Calculated properties

titanium oxide (Ti4O7) [#2]
functional: PBEsol
magnetic moment per atom: 0.06 μB per atom

AlB2-type VB2 [#191]
functional: RPBE
bulk modulus B0: 272 GPa
experiment: bulk modulus 262 GPa (high-pressure X-ray diffraction)

tin tantalum oxide (Sn2Ta2O7) [#227]
functional: B3LYP
calculated Eg (direct): 2.96 eV

PdTe2 [P-3m1]
functional: r2SCAN
atomisation energy per atom: 3.21 eV atom⁻¹